When Y2Sc6O in I4/mmm is calculated with r²SCAN, the ΔE_f is -0.6 eV per atom.
We ran r2SCAN+rVV10 on Ti₄Bi₂O₁₁ in C2/m and found that its ΔE_f is -2.8 eV per atom.
When MoPb₂O₅ in C2/m is calculated with r2SCAN+rVV10, the ΔE_f is -1.8 eV per atom. Experimentally, MoPb2O5 (C2/m) has a formation enthalpy of -1274 kJ/mol (298.15 K, solution calorimetry).
We ran r²SCAN on Ag₅IrSc₆ in Cmmm and found that its ΔE_f is -0.4 eV per atom.
We ran r2SCAN+rVV10 on Zn₃SeS₂ in Cmc2₁ and found that its ΔE_f is -0.9 eV per atom.
We ran r²SCAN on VCs₃Se₄ in I4̄3m and found that its ΔE_f is -1.3 eV per atom.
We ran r²SCAN on L10 GaTi and found that its ΔE_f is -0.5 eV per atom.
When Ta3Te2 in P-4m2 is calculated with r2SCAN+D4, the ΔE_f is 0.1 eV per atom.
When spinel MgLu₂Se₄ is calculated with r2SCAN+rVV10, the ΔE_f is -1.9 eV per atom.
When Fe5Ge2 in R-3m is calculated with r²SCAN, the ΔE_f is 0.0 eV per atom.
We ran r²SCAN on CuAu-ordered In₀.₅Ga₀.₅P and found that its ΔE_f is -0.4 eV per atom.
We ran r²SCAN on Mg4RhAg3 in P4/mmm and found that its ΔE_f is -0.3 eV per atom.
When BiAlSe3 in Cmc21 is calculated with r2SCAN+rVV10, the ΔE_f is -0.7 eV per atom.
When CaNd5In3 in P-62m is calculated with r²SCAN, the ΔE_f is -0.5 eV per atom.
When Bi₃PbGaZn in Imm2 is calculated with r2SCAN+rVV10, the ΔE_f is 0.1 eV per atom.
We ran r2SCAN+rVV10 on Ti₂Sm₂O₅S₂ in I4/mmm and found that its ΔE_f is -3.2 eV per atom.
We ran r²SCAN on CoCaGeH in P4/nmm and found that its ΔE_f is -0.5 eV per atom.
When AgMg₂Sc in F4̄3m is calculated with r²SCAN, the ΔE_f is -0.1 eV per atom.
We ran r²SCAN on Rh₁₂Ca₂Si₇ in P6̄ and found that its ΔE_f is -0.9 eV per atom.
We ran GGA-PBEsol on epsilon-Ti₂N in P4₂/mnm and found that its ΔE_f is -1.5 eV per atom. In the lab, Ti2N (P42/mnm) shows a formation enthalpy of -397.4 kJ/mol (handbook value quoted as experimental).
When Mg2Ge3O8 in C2/m is calculated with HSEsol, the ΔE_f is -2.2 eV per atom.
We ran r²SCAN on CuPt₃Sc₄ in Pm and found that its ΔE_f is -1.1 eV per atom.
When Na2LiRhH4 in I4/mmm is calculated with r²SCAN, the ΔE_f is -0.4 eV per atom.
When ZnCu₂Ni in P4/mmm is calculated with r²SCAN, the ΔE_f is -0.1 eV per atom.